GeAlAsSe(110) surface (space group P4/mmm), 16.4 Å slab by PBE -> workfunction 4.11 eV
lead germanide PbGe (space group F-43m), (110) face, 6.8 Å slab by PBE -> workfunction 4.52 eV
SnHfSe2Te2 (space group Pm), two-dimensional (2D) nanosheet, 2-layer slab by LDA (remark: doubtful) -> workfunction 5.55 eV
MoAs (space group I41md), (110) surface, 5.9 Å film by PBE -> workfunction 4.48 eV
tin antimonide, (100) thin film, t ≈ 9 Å, outermost Sn atoms replaced with Al by LDA -> workfunction 4.58 eV
iron diarsenide(100) surface (space group Pnnm), 10.5 Å slab by LDA -> workfunction 4.97 eV
tantalum tin sulfide TaSnS4 (space group P2/m), two-dimensional (2D) nanosheet, 2-layer slab by LDA -> workfunction 5.80 eV
scandium cobalt carbide Sc3CoC4 (space group Immm), (100) face, 8.5 Å slab by PW91 -> workfunction 3.37 eV
beta-molybdenum disilicide(0001) surface, 11.0 Å slab by PBE -> workfunction 4.18 eV [experimental value: MoSi2 (I4/mmm): work function 4.73 eV]
B2 IrY(110) surface (space group Pm-3m), 9.6 Å slab by LDA -> workfunction 3.48 eV
intermetallic TaMo(100) surface (space group Cmmm), 8.0 Å slab by PBEsol -> workfunction 3.99 eV
intermetallic Ru2PtNi(110) surface (space group P4mm), 5.7 Å slab by PBE -> workfunction 5.01 eV
intermetallic TiNbAl4(010) surface (space group Amm2), 5.9 Å slab by PBE -> workfunction 4.22 eV
BiSbSeTe2, neutral bismuth-on-selenium antisite in a sheet, 20-atom supercell by LDA (remark: doubtful) -> workfunction 5.18 eV
D022-Ga3Ti(100) surface (space group I4/mmm), 3.8 Å slab by PBEsol -> workfunction 4.14 eV
NiFe (space group Pmma), (001) surface, 4.3 Å film by PBEsol -> workfunction 4.71 eV
δ-WN (space group P-6m2), (11-20) surface, 7.1 Å film by PBE -> workfunction 4.48 eV [experimental value: WN (phase not stated): work function 5 eV (capacitor top electrode material)]
intermetallic ScAu3(0001) surface (space group P6_3/mmc), 4.8 Å slab by r2SCAN (remark: doubtful) -> workfunction 4.39 eV
Au, (110) film, about 13 Å thick, with Ag for the outermost Au by PBEsol -> workfunction 4.35 eV
WNbGeSi3(010) surface (space group Amm2), 4.6 Å slab by PBEsol -> workfunction 4.35 eV
Co2HfSi2 (space group I4/mmm), (100) surface, 3.7 Å film by WC -> workfunction 4.54 eV
intermetallic AuAlGa(110) surface (space group F-43m), 10.6 Å slab by PBEsol+D3(BJ) -> workfunction 4.59 eV
NiRu (space group P4/mmm), (110) surface, 10.9 Å film by RPBE -> workfunction 4.50 eV
FeSi-type RuSi (space group P213), (001) surface, 9.5 Å film by PBEsol -> workfunction 4.68 eV
trigonal Te (space group P3121), (10-11) surface, 5.3 Å film by PBE -> workfunction 5.04 eV [experimental value: Te (P3121): work function 4.95 eV]
AgP2BiS6, silicon-for-phosphorus substitution (site 1 of 2) in a sheet, 1/6 substitution by r2SCAN -> workfunction 6.33 eV
ZnNiTe2 (space group P-3m1), (10-10) surface, 3.7 Å film by PBE -> workfunction 4.47 eV
TiRuSi, (001) film, about 7 Å thick (on the ordered crystal's own axes), with C for the outermost Si by PBEsol -> workfunction 2.72 eV
Mn3Pt (space group P63/mmc), (0001) surface, 8.0 Å film by PBEsol (remark: doubtful) -> workfunction 5.35 eV
CuTe, sheet by PBE -> workfunction 4.45 eV
Mo2N (space group R-3m), (11-20) surface, 7.3 Å film by PBE -> workfunction 4.10 eV [experimental value: Mo2N (phase not stated): work function 5.33 eV]
ε-InAu3(100) surface, 9.4 Å slab by PBEsol -> workfunction 4.94 eV